DFT results

r²SCAN+D3(BJ) run on Sr2CuP2O8 (space group C2/m) (remark: not the ground state) finished: largest spin moment on one atom = 0.700 μB
r2SCAN meta-GGA run on CrLaS₃(0 0 1) surface (space group No. 62), d_slab = 13.0 Å finished: largest spin moment on one atom = 2.937 μB
DFT (PBEsol) run on LuF3 (space group Pm-3m), Ba substituting for Lu, 1 in 8 finished: largest spin moment on one atom = 0.096 μB
HSE06 hybrid DFT run on CrRbSe₂(112̄0) surface (space group No. 166), d_slab = 3.8 Å finished: largest spin moment on one atom = 3.309 μB
r2SCAN meta-GGA run on MnO₆Sr₂W (space group No. 14) (remark: not the ground state) finished: largest spin moment on one atom = 4.308 μB [experiment: ordered moment = 4.54 μB (for Mn, 2.4 K, neutron powder diffraction)]
DFT (PBEsol) run on ilmenite-type sodium manganese trichloride finished: largest spin moment on one atom = 4.319 μB
PBEsol+U run on Bi₂MnNiO₆ (space group No. 14) finished: largest spin moment on one atom = 3.175 μB
r2SCAN meta-GGA run on Bi₂F₈Fe(1 1 0) surface (space group No. 12), d_slab = 11.5 Å finished: largest spin moment on one atom = 3.537 μB
HSE06 hybrid DFT run on A-site-ordered perovskite Cu₃Fe₄LaO₁₂ (remark: doubtful) finished: largest spin moment on one atom = 3.847 μB [experiment: ordered moment = 4 μB (for Fe, 50 K, neutron powder diffraction)]
PBEsol+D3(BJ) run on Ga5AlNP5 (space group Pm), neutral Ga vacancy (site 5 of 5), 24-atom cell finished: largest spin moment on one atom = 0.447 μB
DFT-LDA run on Na2CrF4 (space group P21/c) finished: largest spin moment on one atom = 3.969 μB
SCAN run on MnPdPtO6 (space group P312) finished: largest spin moment on one atom = 2.764 μB
HSEsol run on CoNiP₂Sr(1 0 0) surface (space group No. 119), d_slab = 3.8 Å finished: largest spin moment on one atom = 1.245 μB
r²SCAN+rVV10 run on BaMnP₂Se₈(112̄0) surface (space group No. 147), d_slab = 9.1 Å finished: largest spin moment on one atom = 3.792 μB
SOGGA run on ILaNiO₆(112̄0) surface (space group No. 149), d_slab = 7.8 Å finished: largest spin moment on one atom = 0.721 μB
HSE06 hybrid DFT run on LiCeCu2P2 (space group P-3m1), (11-20) surface, 4.0 Å film finished: largest spin moment on one atom = 0.966 μB